* Ca3SiO (Imma), biaxial ε∥ = +2%, (001) plane: SCAN0 calculated band gap Eg 1.28 eV; vs measured: unstrained Ca3SiO (Imma): band gap 0.87 eV (powder, diffuse reflectance)
* potassium platinum selenide K2Pt3Se4 (Fmmm): vdW-DF-cx conduction-band effective mass 0.54 m_0
* TaV2MoO6 (R3), at 7.5 GPa: SevenNet-l3i5 (machine-learned potential) min. optical phonon freq. at Γ (imag. as negative) 129.5 cm⁻¹
* Cu3AsTe4 (I-42m): PBEsol (remark: metallic, and in good metals electrons carry most of the heat; the lattice part leaves out scattering by electrons, so may be too high) min. optical phonon freq. at Γ (imag. as negative) 53.37 cm⁻¹, directionally averaged lattice thermal conductivity κL at room temperature 6.094 W/(m K), κL perpendicular to c at room temperature 6.377 W/(m K), lattice thermal conductivity in the c direction at room temperature 5.529 W/(m K), directionally averaged lattice thermal conductivity at room temperature without isotope scattering 6.200 W/(m K); vs measured: Cu3AsTe4 (phase not stated): thermal conductivity 5.9 W/(m K) (300 K)
* indium gallium antimonide InGa2Sb3 (I-4m2): PET-OMAD-S (machine-learned potential) stiffness matrix element C44 29.89 GPa, ν_VRH 0.283, empirically predicted hardness HV 3.459 GPa, vL (polycrystal) 3.668 km/s, S-wave velocity of the polycrystalline material 2.018 km/s, ΘD (elastic) 214.4 K
* Mg2CoZn2Hg (C2/m), on the lattice of Mg2CoZn2Cu: HSE06 (remark: without LO-TO splitting) highest-frequency Γ mode without LO–TO splitting 350 cm⁻¹
* Zn2STe (P3m1): PBEsol (remark: without LO-TO splitting) highest-frequency Γ mode without LO–TO splitting 323 cm⁻¹
* Rb5AgSOTe (P4mm): PBEsol E_f -0.91 eV atom⁻¹
* BaSrInAsO6 (F-43m): r²SCAN theoretical density 6.654 g/cm^3, avg. NN distance rNN 2.075 Å, cell parameter a 7.988 Å, average nearest-neighbor distance at the 6-coordinate In site 2.143 Å
* rubidium potassium lanthanum bromide RbK2LaBr6 (R3), biaxial ε∥ = +1%, (0001) plane: PBEsol (remark: without LO-TO splitting) highest-frequency Γ mode without LO–TO splitting 159 cm⁻¹
* cadmium tin nitride (I-42d): r²SCAN-L calculated band gap Eg 0.00 eV
* CaMgAsO4F (C2/c): r²SCAN (remark: without LO-TO splitting) highest-frequency Γ mode without LO–TO splitting 864 cm⁻¹
* In4AlGaP2Sb4 (P1): MS2 (remark: doubtful: it includes the strain energy of another functional's geometry) alloy formation enthalpy from the Cm parent compounds In2AlPSb2 and In2GaPSb2 0.317 meV per atom
* Sc2CuZn3 (R-3m): PET-OMat-S (machine-learned potential) E_f -0.33 eV atom⁻¹
* lanthanum aluminum silicide LaAlSi (P-6m2): r²SCAN electronic DOS in a window of about ±0.2 eV centered on the Fermi energy 0.232 states/eV per atom
* RbNa2Bi (Fm-3m): HSE06 E_f -0.43 eV atom⁻¹
* ordered AlAs0.8Sb0.2 (R3m): WC calculated smallest valence-to-conduction band gap at the same k-point 0.733 eV
* magnesium selenide (P4_2/mnm), biaxial ε∥ = +1.6%, (100) plane: r²SCAN static k value 6.7
* Pd-In compound PdIn (P2_13): LDA average volume per atom 16.9 Å^3/atom
* In3GaAs4 (P-4m2): PBEsol average volume per atom 26.8 Å^3/atom
* magnesium cadmium tin telluride Mg2CdSn2Te5 (R3m), cell parameters taken from Mg2CdZn2Te5: r²SCAN (remark: without LO-TO splitting) highest-frequency Γ mode without LO–TO splitting 332 cm⁻¹
* cesium rubidium sulfide CsRbS (F-43m): LDA calculated band gap Eg 1.85 eV
* Co3Cd2B2 (Cmmm): HSE06 E_f 0.01 eV atom⁻¹
* CuInTe2 (Cm): BEEF-vdW calculated band gap Eg 0.00 eV; vs measured: CuInTe2 (chalcopyrite, I-42d): band gap 0.95 eV (298 K)